At the DFT-r2SCAN level, Nb3MnO6 (C2/m) shows a maximum local moment m_max of 4.26 μ_B, a J_s of 0.00 T and an energy by which FM order is favored over the best competing order of -18 meV per magnetic atom.
According to DFT-r2SCAN, ZnMo2Si2(2 1 1) surface (P4/mbm) (slab: large) has a DFT-r2SCAN adsorption energy of atomic carbon of 2.09 eV, a DFT-r2SCAN adsorption energy of atomic oxygen of -1.00 eV and an E_ads(C) − E_ads(O) (r2SCAN) of 3.08 eV.
According to DFT-r2SCAN, La2NS(10-14) surface (R-3m) has a work function Φ of 1.86 eV.
At the DFT-r2SCAN level, HfCu2Ba2Te5 (C2/m) shows a G of 19 GPa and a Young's modulus E of 50 GPa.
According to DFT-r2SCAN, ThMn7Pt23Au (Amm2) has a net magnetic moment μ of 1.02 μB per atom.
According to DFT-HSE06, CdS (C2/m) has a computed minimum vertical gap between the valence and conduction bands of 2.30 eV. When CdS (wurtzite, P63mc) is measured, the band gap is 2.42 eV (at Γ).
At the r2SCAN+rVV10, averaged at 300 K level, InGeAsO6 (P321) shows a mean hole effective mass m_h* of 6.20 m_e.
At the r2SCAN+rVV10 level, Cs2Hg2I4Br2·H2O (Pc) shows a mean atomic volume of 33.2 Å³/atom. When Cs2Hg2I4Br2·H2O (Pc) is measured, the volume is 34.30 Å³/atom (296 K, diffraction).